Benchmark for Rb2Pt(CN)4 (Imma)

Volume: calculated: r2SCAN+rVV10 20.28 Å³/atom; DFT (r2SCAN) 21.1 Å³/atom; hybrid DFT (HSE06) 22.15 Å³/atom | measured: 21.08 Å³/atom (diffraction)